Simulation summary

[TASK] Sr4Al6MoO16 (I-4m2, no. 119): computed energy band gap = 4.28 eV
[r²SCAN] half-Heusler MgPdSb (F-43m): twice the first moment of the Eliashberg function α²F(ω) in r2SCAN = 97 meV², ω_log (r2SCAN) = 13.4 meV, superconducting thermodynamic critical field Bc at T = 0 K = 0 mT
[r²SCAN] La3BiO6 (P2_1/c, no. 14): volume per atom = 21.0 Å3/atom
[PBE0] K2Ga4O7 (C2221): ε∞ = 2.84, lowest zone-center optical phonon frequency = -23 cm^-1, ω_max(Γ) with LO–TO splitting = 883 cm^-1
[Meep, on r2SCAN] TiNi7 (P4/mmm, no. 123): wire-grid extinction ratio (ER) at λ = 193 nm = 11.0 dB, WGP transmittance at 193 nm = 26 %
[r²SCAN] Au3HfTe4 (P-43m, no. 215): mass density = 8.76 g/cm³, formation energy with respect to competing phases = 37 meV/atom, energy of cohesion = 3.60 eV/atom, N(EF) = 0.54 per eV per atom
[r²SCAN] Li3TaO4 (P2/c, no. 13), (1 0 0) face: specific surface energy = 0.74 J/m2
[r2SCAN+rVV10] Sb3Te2S2 (C2/m, no. 12), (4 0 1) face: specific surface energy = 0.27 J/m2
[HSE] Ag3In2GaSe6 (C2, no. 5): volume per atom = 27.2 Å3/atom
[r2SCAN+rVV10] Ba8CuIn2 (C2/m), (100) surface: specific surface energy = 0.46 J/m2
[r2SCAN+D4] ZrSiTe (P4/nmm): transport spin polarization (negative if minority spins dominate) = 0.00 %, vF (rms) = 7.15 10⁵ m/s, Drude plasma frequency for E ∥ a = 4.19 eV, ωp,b = 4.19 eV, ωp,c = 1.32 eV, minimum plasma frequency over all directions = 1.32 eV
[r²SCAN] Sr2Al7Ge (P4mm, no. 99), (0 0 1) face: specific surface energy = 0.85 J/m2
[r2SCANh] chalcopyrite ZnGeP2: formation energy from the elements = -0.30 eV/atom; vs measured: formation enthalpy = -96.7 kJ/mol
[r²SCAN] CdSnAsP (I2_12_12_1, no. 24), (0 0 1) face: specific surface energy = 0.63 J/m2
[r2SCAN+rVV10] Ga5As3Te3 (Pmm2), (120) surface: specific surface energy = 0.68 J/m2
[r²SCAN] SrLaBi (I4/mmm, no. 139): average interband ε2 from 800 to 2500 nm = 9.4, average C_abs/V of a small sphere in water (λ = 700–1350 nm) = 9.57 μm² per μm³, average C_abs/V of a small sphere in water (λ = 400–700 nm) = 12.4 μm² per μm³
[HSE] Zn2GeSiP4 (I-4, no. 82), carriers: electrons: smallest principal electron effective mass (HSE06) = 0.38 m₀, effective mass m* of electrons along the axis of largest mass from the HSE06 hybrid functional = 0.90 m₀, assured electron DOS mass mde calculated with the HSE06 hybrid functional = 0.69 m₀, HSE06 Fermi surface complexity factor for electrons = 1.2, assured Fermi surface complexity factor for electrons from HSE06 = 1.2, minimum vertical separation between the two lowest conduction bands near the CBM (HSE06) = 0.27 eV
[r2SCAN+U, with HSE06's ε∞] SrNi2V2O8 (I4_1cd, no. 110): highest piezoelectric coupling k² for thickness-longitudinal vibration = 3.1 %, maximum longitudinal piezoelectric voltage coefficient = 43.3 mV m/N, maximum piezoelectric energy-harvesting FOM (e31,f)²/(ε_0ε_r) = 0.0 GPa, maximum thickness-shear electromechanical coupling coefficient k² = 1.0 %
[r²SCAN] Sc3AlB4 (Pmmm, no. 47): r2SCAN resistivity of a square wire of width 8 nm at 300 K, including any spin-orbit correction = 20.3 μΩ cm, Drude relaxation time at 300 K (r2SCAN, with any spin-orbit correction) = 19.8 fs, ρph(77 K) from Ziman's formula (r2SCAN, with any SOC correction) = 0.70 μΩ cm, plasma frequency ωp (r²SCAN, with any spin-orbit correction) = 3.94 eV, (1/ρ)(dρ/dT) of the phonon-limited resistivity at 300 K in r2SCAN with any SOC correction = 0.502 % per K, resistivity along the most resistive direction divided by that along the least resistive (r²SCAN, any spin-orbit correction included) = 2.01
[HSE] BaFeF4 (Cmc21): computed minimum direct band gap = 3.92 eV, mass density = 4.79 g/cm³, formation energy with respect to competing phases = 1 meV/atom; vs measured: density = 4.74 g/cm³
[phonons alone in r2SCAN, at 300 K] Nb2Al (P42/mnm): electron MFP at 300 K (r²SCAN, incl. SOC correction if any) = 2.2 nm, phonon-limited electrical resistivity at 300 K = 122.99 μΩ cm; vs measured: resistivity = 135 μΩ cm (293 K)
[HSEsol] MgGeAs2 (I-42d): low-frequency dielectric constant = 11.5
[r2SCAN+U] Bi17W3O34 (P1, no. 1) (remark: without LO-TO splitting): ω_max(Γ) = 881 cm^-1
[rev-vdW-DF2] MnP-type PtGe (Pnma): formation energy from the elements = -0.45 eV/atom; vs measured: formation enthalpy = -90.79 kJ/mol (direct synthesis calorimetry)
[r²SCAN] hexagonal CaAl2O4, (10-10) face: specific surface energy = 1.65 J/m2
[Meep, on PBEsol] YPt4 (Imma), gap: HSE06, wavelength: 193, period: 100, width: 30, height: 150: wire-grid extinction ratio (ER) at λ = 193 nm = 18.7 dB, WGP transmittance at 193 nm = 30 %
[r²SCAN] Li2CaSiS4 (I-42m, no. 121), (1 0 0) face: specific surface energy = 0.42 J/m2
[r²SCAN] Ho2Tm2Co3 (R-3m, no. 166) (remark: 4f moments left out): total magnetic moment per atom = 0.00 μB per atom
[r²SCAN] CuInGeSe4 (I-4), (121) surface (remark: perhaps lowered by a distortion): specific surface energy = 0.46 J/m2
[G0W0@r2SCAN] NbMo7 (Fm-3m, no. 225): hot-electron lifetime at 2 eV (G0W0) = 5.5 fs, mean free path for inelastic scattering of 2 eV electrons at the G0W0 level = 3.2 nm, mean free path for inelastic scattering of 5 eV electrons at the G0W0 level = 0.8 nm, G0W0 quasiparticle lifetime of holes 2 eV below the Fermi level = 3.8 fs, hole λ_inel (2 eV, G₀W₀) = 2.0 nm
[r²SCAN] Hf3P (P42/n): computed energy band gap = 0.00 eV
[an independent-particle absorption spectrum (r2SCAN+rVV10, shifted to HSE06's gap)] CuSbS3 (R-3, no. 148): maximum theoretical power conversion efficiency (PCE) of a solar absorber layer 30 nm thick = 10.7 %, computed optical absorption edge minus bandgap = 0.12 eV, birefringence at a wavelength of 589 nm = 0.616, optical constant n at 589 nm = 3.88